tetragonal Zn₂TiO₄ [P4₁22], neutral titanium vacancy, 28-atom cell; PBEsol+U; calculated width of the largest electronic gap close to E_F 2.257 eV; calculated E_gap (HOMO-LUMO) 0.000 eV; vs measured: undoped Zn2TiO4 (cubic inverse spinel, Fd-3m): optical gap = 3.44 eV (direct Tauc plot, phase assigned within multiphase powder, diffuse reflectance Tauc plot)
trigonal Ge₇Si₅ [P3m1], boron replacing silicon (site 1 of 5), 1 in 15; WC; calculated width of the largest electronic gap close to E_F 0.326 eV; calculated E_gap (HOMO-LUMO) 0.000 eV
monoclinic Ge₃Si₁₁ [Cm], bismuth replacing germanium (site 2 of 3), 1 in 6; DFT-PBE (remark: doubtful); calculated width of the largest electronic gap close to E_F 0.246 eV
BiSbSeTe2 [P1], neutral Bi vacancy (next to 2 Se and 4 Te), 30-atom cell; PBE+D3(BJ); calculated width of the largest electronic gap close to E_F 0.332 eV; calculated E_gap (HOMO-LUMO) 0.000 eV
orthorhombic GaAl₂N₃ [Cmc2₁], neutral nitrogen vacancy (site 3 of 3), 48-atom cell; HSE06@PBE; calculated width of the largest electronic gap close to E_F 2.724 eV; calculated E_gap (HOMO-LUMO) 1.141 eV; net magnetic moment of the simulation cell (spin only) 1 Bohr magnetons; maximum local spin moment 0.061 Bohr magnetons; vs measured: GaAl2N3 (alloy, P63mc): band gap = 4.87 eV (film, optical transmittance and reflectance)
orthorhombic HfSn₃O₈ [Cmmm], bismuth replacing tin (site 1 of 2), 1 in 6; DFT-r2SCAN (remark: doubtful); calculated width of the largest electronic gap close to E_F 1.182 eV
ZrS₂, two-dimensional (2D) nanosheet; DFT-HSE06; calculated width of the largest electronic gap close to E_F 1.916 eV; calculated E_gap (HOMO-LUMO) 1.916 eV
rhombohedral ordered Mg₀.₄Zn₀.₆O [R3m]; DFT-r2SCAN; calculated width of the largest electronic gap close to E_F 1.732 eV; calculated E_gap (HOMO-LUMO) 1.732 eV; vs measured: Mg0.4Zn0.6O (alloy, wurtzite, P63mc): optical gap = 4.35 eV (film, 298 K, approximate, excitonic absorption edge, barrier layers, optical transmittance)
rhombohedral ordered PbS₀.₅Se₀.₅ [R3̄m], phosphorus replacing sulfur, 14.3% P; DFT-PBE; calculated width of the largest electronic gap close to E_F 0.341 eV; calculated E_gap (HOMO-LUMO) 0.000 eV; vs measured: undoped PbS0.5Se0.5 (alloy, Fm-3m): band gap = 0.33 eV (300 K)
monoclinic In₂Ga₄PAs₅ [Pm]; DFT-HSE06; calculated width of the largest electronic gap close to E_F 0.700 eV; calculated E_gap (HOMO-LUMO) 0.700 eV
rhombohedral KLaTe₂ [R3̄m], neutral interstitial potassium, 28-atom cell; DFT-PBE; calculated width of the largest electronic gap close to E_F 1.714 eV; calculated E_gap (HOMO-LUMO) 0.000 eV
monoclinic ordered WSe₀.₂₅S₁.₇₅ [Cm], neutral sulfur vacancy (site 3 of 7), 24-atom cell; optB88-vdW; calculated width of the largest electronic gap close to E_F 0.349 eV; calculated E_gap (HOMO-LUMO) 0.349 eV